Calculated properties

crystal	symmetry	case	method	remark	result	observed
cubic perovskite KZnF3	Pm-3m	-0.8% uniaxial strain along [001]	GW (G0W0 from PBE)	-	theoretical Eg (direct) 8.467 eV	-
Co2Cu2PAs	P4mm	-	PET-OMat-S (machine-learned potential)	-	G_VRH 25.32 GPa; VRH Young's modulus 72.05 GPa; elastic tensor component C11 182.6 GPa; elastic tensor component C12 155.9 GPa; elastic tensor component C13 121.7 GPa; elastic tensor component C33 241.7 GPa	-
Co	Fm-3m	-1.2% biaxial strain in the (001) plane	DFT (PBEsol)	-	theoretical band gap 0.00 eV	unstrained Co (A1, Fm-3m): band gap = 0 eV (metallic, no gap)
ordered Ga0.5Al0.5P	P3m1	under 20 GPa pressure	GFN1-xTB (tight binding)	-	mean atomic volume 18.3 Å3/atom	-
scandium aluminum oxide ScAlO3	R-3	R3 chemical order, 36% hetero-pairs	DFT (PBEsol)	doubtful	harmonic mean of the directional hole effective masses 1.450 m_e	-
FeCo3 intermetallic	Pmm2	(001) in-plane biaxial strain of +1%, no out-of-plane cell relaxation	rev-vdW-DF2	-	density of states within about 0.2 eV of the Fermi energy 1.159 states/eV per atom; ⟨vF⟩ 2.184 10⁵ m/s; spin polarisation in the vicinity of the Fermi level -58.26 %; maximum local spin moment 2.401 Bohr magnetons; energy relative to the unstrained structure 3.224 meV per atom; average in-plane stress (tensile positive) 4.483 GPa	-
SnMoSe2Te2	-	sheet	DFT (PBEsol)	-	work function Φ 5.12 eV	-
TiTaAgCu2	I4mm	-	r2SCAN meta-GGA	-	mean atomic volume 15.0 Å3/atom	-
SiC	I-4m2	-	PET-OMat-S (machine-learned potential)	-	mean atomic volume 10.8 Å3/atom	SiC (R3m): volume = 10.35 Å³/atom (diffraction)
indium gallium zinc oxide InGaZnO4	R3m	(0001)-plane biaxial strain: -1%	PET-OMAD-S (machine-learned potential)	-	energy relative to the unstrained structure 2.054 meV per atom; average in-plane stress (tensile positive) -2.814 GPa	-
Cs2HfMgBr6	P-3m1	-	PET-OMat-S (machine-learned potential)	-	mean atomic volume 35.1 Å3/atom	-
TaWNbP3	Cm	-	vdW-DF-cx	-	E_form -0.84 eV/atom	-
Ru2CuAl6	C2/m	-	PET-OMAD-S (machine-learned potential)	-	bulk modulus 135 GPa	-
lithium carbide LiC	Immm	-	DFT (PBEsol)	-	mean atomic volume 11.4 Å3/atom	volume = 11.99 Å³/atom (diffraction)
niobium tin sulfide NbSn2S6	P-3m1	under 6 GPa pressure	rVV10	-	mean atomic volume 20.0 Å3/atom	-
yttrium scandium indium nitride Y2ScInN4	I-4m2	(001)-plane biaxial strain: +4.5%	r2SCAN+D3(BJ)	doubtful	average electronic part of the relative permittivity 8.629	-
scandium aluminum oxide ScAl3O6	R3	-	rigid-ion Morse (force field)	-	mean atomic volume 9.2 Å3/atom	-
Li3Cd	Fm-3m	-	MACE-MPA-0 (machine-learned potential)	-	mean atomic volume 18.7 Å3/atom	-
CuPt-ordered InP0.5As0.5	-	(0001)-plane biaxial strain: +2%	SCAN	-	theoretical Eg (direct) 0.235 eV	-
sodium tantalum oxide NaTaO3	R3c	-	PBE0@PBE	-	theoretical band gap 5.30 eV	NaTaO3 (Pnma): optical gap = 4.0 eV (at room temperature, from the onset of optical absorption)
YLuSi2O7	C2	at 3 GPa	HSE06 hybrid DFT	-	theoretical Eg (direct) 6.675 eV	-
α-CoNaO2	-	under 5 GPa pressure	revPBE	-	me* 1.17 m_e	-
Bi3AsO7	P-1	-	DFT (PBE)	-	theoretical band gap 2.06 eV	-
α-Ge3N4	-	under 8 GPa pressure	DFT (PBEsol)	without LO-TO splitting	ω_max(Γ) 919 cm^-1	Ge3N4 (Fd-3m) at ambient pressure: highest zone-centre phonon = 854 cm⁻¹ (polycrystal, Raman)